We ran hybrid DFT (HSE06) on MgTiNi [No. 129] and found that its calculated band gap is 0.00 eV.
When a neutral antimony monovacancy (site 1 of 3) in In2Al2PSb3 [No. 6] (periodic cell with 32 atoms) is calculated with DFT (r2SCAN), the mean outward shift of the defect site's first shell of neighbours is -0.267 Å and the largest shift of a host atom is 0.953 Å.
When Nb3Ge [No. 63] is calculated with PET-MAD-S 1.6 (machine-learned potential), the bulk modulus is 157 GPa.
When AuGaTe2 [No. 72] is calculated with PET-OMAD-S+D3(BJ) (machine-learned potential) (remark: doubtful: it relaxed to a cell whose proportions differ from the given one's by over 8%), the shear modulus (Hill average) is 21.40 GPa, the Young's modulus (Hill average) is 54.30 GPa and the Poisson's ratio (Hill average) is 0.269.
We ran DFT (r2SCAN) on Ti3NbCo4Cu2 [Amm2] and found that its bulk modulus is 180 GPa.
We ran SevenNet-l3i5 (machine-learned potential) on Ru3Pt2Ni [No. 8] and found that its shear modulus (Hill average) is 64.40 GPa, its Young's modulus (Hill average) is 178.1 GPa, its Poisson's ratio (Hill average) is 0.382, its longitudinal speed of sound in a polycrystal is 4.786 km/s, its transverse speed of sound in a polycrystal is 2.089 km/s and its elastic Debye temperature is 290.7 K.
When La4CuO7 [C2/m] is calculated with DFT (PBEsol), the energy of formation is -3.01 eV per atom.
We ran HSEsol on a (001)-oriented film of Sc6Ag5Sn (≈7-Å-thick layer, film plane {110} in the underlying cubic frame, outermost Ag exchanged for Cd) and found that its calculated band gap is 0.00 eV.
We ran DFT (PBEsol) on HfPt2O6 [No. 162] and found that its elastic constant C33 is 215.6 GPa, its elastic constant C44 is 138.2 GPa, its Poisson's ratio (Hill average) is 0.316, its longitudinal speed of sound in a polycrystal is 5.675 km/s, its transverse speed of sound in a polycrystal is 2.944 km/s and its elastic Debye temperature is 437.6 K.
When a tin substitutional on thallium in Cu2TlInS4 [No. 82] (1/4 substitution) is calculated with DFT (r2SCAN), the substitution energy is 0.13 eV.
We ran DFT-LDA on the (10-10) surface plane of CaHgSn [No. 186] (thickness t = 4.2 Å) and found that its density of states within about 0.2 eV of the Fermi level is 0.483 states/eV per atom.
We ran r2SCAN+rVV10 on the (1 1 0) surface plane of Cu5Al4 [No. 139] (thickness t = 22.2 Å) and found that its work function is 4.58 eV.
We ran DFT-LDA on the (0 1 0) surface plane of CuCd2GaS4 [No. 8] (thickness t = 3.9 Å) (remark: doubtful: it includes the strain energy of another functional's geometry) and found that its surface energy is 0.42 J/m².
We ran TM on Sr2Ir4AlGe3 [P-4m2] and found that its density of states within about 0.4 eV of the Fermi level is 0.432 states/eV per atom.
When V4AlSe8 [No. 216] is calculated with DFT (PBEsol), the elastic constant C44 is 49.78 GPa, the largest spin moment on one atom is 1.194 μB, the Poisson's ratio (Hill average) is 0.259, the longitudinal speed of sound in a polycrystal is 4.811 km/s, the transverse speed of sound in a polycrystal is 2.743 km/s and the elastic Debye temperature is 337.0 K.
We ran hybrid DFT (HSE06) on rutile MgF2 and found that its volume is 11.0 Å³ per atom. Experiment gives it a volume of 10.73 Å³/atom (diffraction).
We ran DFT (r2SCAN) on a (010) film of Mg2NiGa3 (about 8 Å thick (on the ordered crystal's own axes)) (remark: doubtful) and found that its density of states within about 0.2 eV of the Fermi level is 0.374 states/eV per atom.
When a two-dimensional structure of SnMoS3Se [No. 12] (number of layers: 2) is calculated with hybrid DFT (HSE06), the calculated band gap is 0.00 eV.
We ran r2SCAN+D3(BJ) on Nb2TaMo5W [No. 8] (remark: doubtful: it includes the strain energy of another functional's geometry) and found that its energy of mixing from Nb2TaW6 and Nb2TaMo6 in the C2/m structure is -4.075 meV/atom.
We ran DFT (PBEsol) on a neutral gallium antisite on the phosphorus site (site 2 of 6) in Ga7P6Sb [No. 160] (42-atom cell, chemical potentials of the pure elements) and found that its defect formation energy is 2.13 eV.
When a lithium substitutional on cadmium (site 1 of 5) in Cd5ZnS6 [No. 6] (1/20 substitution) is calculated with SevenNet-0 (machine-learned potential), the substitution energy is -0.39 eV.
We ran DFT (r2SCAN) on a neutral arsenic interstitial in SrPtCuAs2 [No. 129] (periodic cell with 30 atoms) and found that its density of states within about 0.4 eV of the Fermi level is 0.275 states/eV per atom.
We ran TASK on a (110)-oriented film of Cs2LiFeCl6 (with a thickness of about 14 Å) (remark: not the ground state) and found that its largest spin moment on one atom is 4.135 μB.
We ran PET-MAD-S 1.6 (machine-learned potential) on Li3YAs2 [No. 164] and found that its lowest optical phonon at the zone centre (negative if imaginary) is 128.3 cm⁻¹.